{"formula": "hexagonal PbPt", "xc": "DFT (r2SCAN)", "remark": "without LO-TO splitting", "highest-frequency Γ mode without LO–TO splitting [cm-1]": 162}
{"formula": "rock-salt HfN", "xc": "WC", "remark": "without LO-TO splitting", "highest-frequency Γ mode without LO–TO splitting [cm-1]": 507}
{"formula": "orthorhombic FeSe2", "case": "+3% uniaxial strain along [001], other dimensions held", "xc": "DFT-PBE", "remark": "doubtful; without LO-TO splitting", "highest-frequency Γ mode without LO–TO splitting [cm-1]": 294}
{"formula": "NbVAg2O6", "sg": "Fm-3m", "xc": "DFT-PBEsol", "remark": "without LO-TO splitting", "highest-frequency Γ mode without LO–TO splitting [cm-1]": 896}
{"formula": "TaNbC2", "sg": "P-6", "xc": "PET-MAD-S 1.6 (machine-learned potential)", "remark": "without LO-TO splitting", "highest-frequency Γ mode without LO–TO splitting [cm-1]": 796}
{"formula": "AlGaN2", "sg": "P3m1", "case": "+3% biaxial strain in the (0001) plane", "xc": "DFT-PBEsol", "remark": "without LO-TO splitting", "highest-frequency Γ mode without LO–TO splitting [cm-1]": 677}
{"formula": "PdCuAgSb", "sg": "F-43m", "case": "on the lattice of AgCuPdAl", "xc": "DFT-PBEsol", "remark": "without LO-TO splitting", "highest-frequency Γ mode without LO–TO splitting [cm-1]": 211}
{"formula": "LaSrAgTeO6", "sg": "F-43m", "xc": "DFT-PBE", "remark": "without LO-TO splitting", "highest-frequency Γ mode without LO–TO splitting [cm-1]": 641}
{"formula": "wurtzite GaN", "sg": "P6_3mc", "case": "+2.4% biaxial strain in the (10-10) plane, other dimensions held", "xc": "GFN1-xTB (tight binding)", "remark": "without LO-TO splitting", "highest-frequency Γ mode without LO–TO splitting [cm-1]": 425, "experiment": "unstrained GaN (P63mc): highest zone-centre phonon 692 cm⁻¹ (300 K, inelastic x-ray scattering)"}
{"formula": "SnHfPb2O6", "sg": "Pmm2", "xc": "SevenNet-0 (machine-learned potential)", "remark": "without LO-TO splitting", "highest-frequency Γ mode without LO–TO splitting [cm-1]": 691}
{"formula": "AlB2-type VB2", "sg": "P6/mmm", "xc": "DFT (r2SCAN)", "remark": "without LO-TO splitting", "highest-frequency Γ mode without LO–TO splitting [cm-1]": 938}
{"formula": "Hg2STe", "sg": "P3m1", "xc": "PET-OMat-S (machine-learned potential)", "remark": "without LO-TO splitting", "highest-frequency Γ mode without LO–TO splitting [cm-1]": 218}
{"formula": "Zn2CdMgS4", "sg": "Pm", "xc": "DFT-PBEsol", "remark": "without LO-TO splitting", "highest-frequency Γ mode without LO–TO splitting [cm-1]": 366}
{"formula": "wurtzite CdSe", "sg": "P63mc", "xc": "DFT-PBEsol", "remark": "without LO-TO splitting", "highest-frequency Γ mode without LO–TO splitting [cm-1]": 184}
{"formula": "Si3Ge5", "sg": "P-43m", "case": "-1% biaxial strain in the (001) plane", "xc": "DFT (LDA)", "remark": "without LO-TO splitting", "highest-frequency Γ mode without LO–TO splitting [cm-1]": 416}
{"formula": "TaAlO4", "sg": "I-4m2", "case": "on the lattice of ScTaO4", "xc": "MACE-MPA-0 (machine-learned potential)", "remark": "without LO-TO splitting", "highest-frequency Γ mode without LO–TO splitting [cm-1]": 582}
{"formula": "GaInCu2O4", "sg": "P-3m1", "xc": "MACE-MPA-0 (machine-learned potential)", "remark": "without LO-TO splitting", "highest-frequency Γ mode without LO–TO splitting [cm-1]": 658}
{"formula": "CdCl2", "case": "sheet, +1.6% biaxial strain in its plane", "xc": "DFT-PBEsol", "remark": "without LO-TO splitting", "highest-frequency Γ mode without LO–TO splitting [cm-1]": 226}
{"formula": "B2 PtTi", "sg": "Pm-3m", "xc": "DFT-PBEsol", "remark": "without LO-TO splitting", "highest-frequency Γ mode without LO–TO splitting [cm-1]": 152}
{"formula": "CoTiSi", "sg": "P-62m", "case": "+0.5% biaxial strain in the (0001) plane", "xc": "SevenNet-0 (machine-learned potential)", "remark": "without LO-TO splitting", "highest-frequency Γ mode without LO–TO splitting [cm-1]": 394}
{"formula": "MgZn2O3", "sg": "P3m1", "xc": "DFT-PBEsol", "remark": "without LO-TO splitting", "highest-frequency Γ mode without LO–TO splitting [cm-1]": 633}
{"formula": "Na6S5O", "sg": "P31m", "xc": "DFT (r2SCAN)", "remark": "without LO-TO splitting", "highest-frequency Γ mode without LO–TO splitting [cm-1]": 675}
{"formula": "Al4NP3", "sg": "R3m", "xc": "DFT-PBE", "remark": "without LO-TO splitting", "highest-frequency Γ mode without LO–TO splitting [cm-1]": 668}
{"formula": "Cd3ZnS3Se", "sg": "R3m", "case": "+2.4% biaxial strain in the (10-10) plane, other dimensions held", "xc": "PET-OMat-S+D3(BJ) (machine-learned potential)", "remark": "without LO-TO splitting", "highest-frequency Γ mode without LO–TO splitting [cm-1]": 267}
{"formula": "2H-SnS2", "case": "+3% biaxial strain in the (0001) plane", "xc": "PBE+D3(BJ)", "remark": "without LO-TO splitting", "highest-frequency Γ mode without LO–TO splitting [cm-1]": 311, "experiment": "unstrained SnS2 (P-3m1): highest zone-centre phonon 339 cm⁻¹ (single crystal, room-temperature far-infrared reflectivity)"}
{"formula": "Ni3Pt3FeCr", "sg": "P-4m2", "xc": "MACE-MPA-0 (machine-learned potential)", "remark": "without LO-TO splitting", "highest-frequency Γ mode without LO–TO splitting [cm-1]": 239}
{"formula": "wurtzite BN", "case": "-1.5% biaxial strain in the (0001) plane", "xc": "DFT-PBEsol", "remark": "without LO-TO splitting", "highest-frequency Γ mode without LO–TO splitting [cm-1]": 1137, "experiment": "unstrained BN (hexagonal, AA' stacking, P63/mmc): highest zone-centre phonon 1366 cm⁻¹ (Raman spectroscopy)"}
{"formula": "B2 KBr", "case": "at 8 GPa", "xc": "DFT (LDA)", "remark": "without LO-TO splitting", "highest-frequency Γ mode without LO–TO splitting [cm-1]": 173, "experiment": "KBr (Fm-3m): highest zone-centre phonon 115 cm⁻¹ (film, far-infrared transmission)"}
{"formula": "alpha-Ta2C", "sg": "P-3m1", "case": "-1.5% biaxial strain in the (0001) plane", "xc": "DFT (r2SCAN)", "remark": "without LO-TO splitting", "highest-frequency Γ mode without LO–TO splitting [cm-1]": 674}
{"formula": "Au5Cu3", "sg": "I4/mmm", "xc": "MACE-MPA-0 (machine-learned potential)", "remark": "without LO-TO splitting", "highest-frequency Γ mode without LO–TO splitting [cm-1]": 183}
{"formula": "ZnCdS2", "sg": "Pmc2_1", "xc": "PET-MAD-S 1.6 (machine-learned potential)", "remark": "without LO-TO splitting", "highest-frequency Γ mode without LO–TO splitting [cm-1]": 323}
{"formula": "BiScLa2O6", "sg": "Fm-3m", "xc": "MACE-MPA-0 (machine-learned potential)", "remark": "without LO-TO splitting", "highest-frequency Γ mode without LO–TO splitting [cm-1]": 746}